How well do first-principles methods describe CeNi2Sn2 (I4/mmm)?

Volume
- lab: 19.95 Å³/atom (diffraction)
- calculated, DFT-r2SCAN: 20.43 Å³/atom